## GaHf₄N₂Sn (space group P-6m2, #187)
WC results
remark: doubtful: it includes the strain energy of another functional's geometry
formation energy: -1.3 eV/atom

## Li3AlGa2O6 (space group Cm), (010) surface, 13.8 Å film
v2-sregTM results
electron affinity: 4.2 eV

## BaFS(100) surface (space group C2/m, #12), 8.8 Å film
HSE06 results
calculated smallest direct gap: 2.827 eV
measured: bulk BaFS (C2/m): band gap 2.7 eV (optical reflectance)

## NiO₈V₃ (space group C2, #5), neutral nickel antisite on the vanadium site (site 1 of 2), 24-atom cell, from the pure elements
r2SCAN results
remark: doubtful: it includes the strain energy of another functional's geometry
formation energy: 4.7 eV

## C₂SiTa(010) surface (space group Cm, #8), 8.1 Å film
HSEsol results
remark: doubtful: it includes the strain energy of another functional's geometry
surface energy: 2.2 J/m2

## Ba₄BiI₅(100) surface (space group Immm, #71), 10.3 Å film
HSE06 results
ionization energy: 3.5 eV

## CrMn5Fe2 (space group I4/mmm), neutral Fe-on-Mn antisite (next to 4 Fe and 8 Mn), 32-atom cell
PBEsol results
remark: doubtful
density of states within about 0.4 eV of the Fermi level: 1.196 states/eV per atom
spin polarisation near the Fermi level: 0.89 %
net spin moment of the cell: 29.74 μB
largest spin moment on one atom: 1.944 μB

## Ca2MnRh3 (space group R-3m), neutral Rh-on-Mn antisite, 36-atom cell, from the pure elements
PBEsol results
formation energy: -0.4 eV

## CsCNSe (space group Pnma), (100) surface, 12.1 Å film
HSE06 results
mean distance to the nearest neighbour: 1.834 Å
distance between the film's outermost nuclei: 11.99 Å
shortest distance between two atoms: 1.173 Å

## AlSeTe₅Zn₅ (space group P1, #1), far pair
PET-MAD-S 1.6+D3(BJ) (machine-learned potential) results
interaction energy of the pair (negative for attraction): 0.840 eV

## Ba4Bi2S (space group C2/m), (100) surface, 12.3 Å film
r2SCAN results
calculated band gap: 0.5 eV

## Ga₂Nb₃Ti (space group Cmmm, #65)
vdW-DF2 results
remark: doubtful: it includes the strain energy of another functional's geometry
formation energy: -0.1 eV/atom